Calculated properties

At the TASK level, Co₆PtGe₄ (P3m1) ((0001) plane strained biaxially by -1.5%) shows a magnetic moment of 0.59 μB per atom. According to DFT-r2SCAN, ScTaCo₄Ga₂ (P6̄m2) has a magnetic moment of 0.49 μB per atom. At the OFR2 level, neptunium trifluoride (P6₃/m) shows a magnetic moment of 1.00 μB per atom. At the DFT-HSE06 level, BaFePtP2 (F222) (-4.5% uniaxial strain along [110]) (remark: doubtful: it relaxed to a cell whose proportions differ from the given one's by over 8%) shows a magnetic moment of 0.00 μB per atom. At the DFT-r2SCAN level, AgCo₄Ni₃ (P3m1) shows a magnetic moment of 1.16 μB per atom. According to PBEsol+U, K₂MnS₂ (Ibam) has a magnetic moment of 1.00 μB per atom. According to DFT-PBEsol, InCr₄NiSe₈ (F4̄3m) (+2.25% [001] uniaxial strain) (remark: doubtful) has a magnetic moment of 0.78 μB per atom. According to HISS, ZnCdMnNbO6 (P1) (spins alternating (001) planes) has a magnetic moment of 0.00 μB per atom. At the r2SCAN+rVV10 level, Co2Cu7 (P-31m) shows a magnetic moment of 0.37 μB per atom. According to DFT (LDA), MgTiFe4 (F-43m) (+0.5% uniaxial strain along [111]) has a magnetic moment of 0.79 μB per atom. According to PBEsol+SOC, CoPt₂ (Immm) (parallel spins) has a magnetic moment of 0.82 μB per atom. At the DFT-PBEsol level, Cu₂CoCrO₄ (P3̄m1) (parallel spins) shows a magnetic moment of 0.38 μB per atom. At the SCAN level, FeCoNi6B4 (Amm2) shows a magnetic moment of 0.38 μB per atom. At the DFT-HSE06 level, CoPt₃Ni₄ (Imm2) shows a magnetic moment of 0.86 μB per atom. According to DFT-PBEsol, VCo3Se6 (R-3) has a magnetic moment of 0.19 μB per atom. According to DFT-HSE06, La₂FeGaC (P4/mmm) (using the Sc₂FeGaC cell parameters) has a magnetic moment of 0.30 μB per atom. At the DFT-HSE06 level, Ca₂RuBiO₆ (Fm3̄m) shows a magnetic moment of 0.30 μB per atom. At the DFT-HSE06 level, USSe (Pnma) (+1.5% uniaxial strain along [100]) shows a magnetic moment of 0.67 μB per atom. Experimentally, unstrained USSe (Pnma) has a saturation moment per atom of 0.5 μB (magnetisation). At the PBEsol+SOC level, Fe₄PtNi (P6/mmm) ((0001) plane strained biaxially by +2%) shows a magnetic moment of 1.51 μB per atom. According to DFT-r2SCAN, Co₂Pt₂PdNi (P4mm) ((001) plane strained biaxially by +1.5%) has a magnetic moment of 1.04 μB per atom. At the TM level, Pb₂RuTaO₆ (P4/mmm) (at a pressure of 15 GPa) shows a magnetic moment of 0.10 μB per atom. At the DFT-r2SCAN level, Mn₃Ir₂PdNi₆ (Pmm2) shows a magnetic moment of 1.17 μB per atom. According to DFT-r2SCAN, ZrMnGe (I4/mmm) has a magnetic moment of 1.24 μB per atom. According to DFT-HSE06, Cd4MnPd5 (P4/mmm) (spins alternating (001) planes) has a magnetic moment of 0.00 μB per atom. At the DFT-PBEsol level, MoFeIrSi (R3m) shows a magnetic moment of 0.00 μB per atom. According to DFT-r2SCAN, strontium iron tungstate (Fm3̄m) has a magnetic moment of 0.40 μB per atom. At the DFT-HSE06 level, MnFeAu₄Pd₃ (P1̄) (P1̄ chemical order, 67% hetero-pairs) shows a magnetic moment of 0.94 μB per atom. At the mBEEF level, V₂Mn₂C₃ (C2/m) shows a magnetic moment of 0.80 μB per atom. According to DFT-HSE06, KFeSe₂ (C2/c) ((001) plane strained biaxially by -1.5%) has a magnetic moment of 0.00 μB per atom. According to TASK, SmCr₂Si₂ (I4/mmm) (remark: doubtful) has a magnetic moment of 2.38 μB per atom. At the DFT-HSE06 level, Gd₂Pt₅Si₂ (P4/mmm) shows a magnetic moment of 1.58 μB per atom. At the DFT-HSE06 level, RbSmO₂ (R3̄m) (+0.75% [0001] uniaxial strain) shows a magnetic moment of 1.25 μB per atom.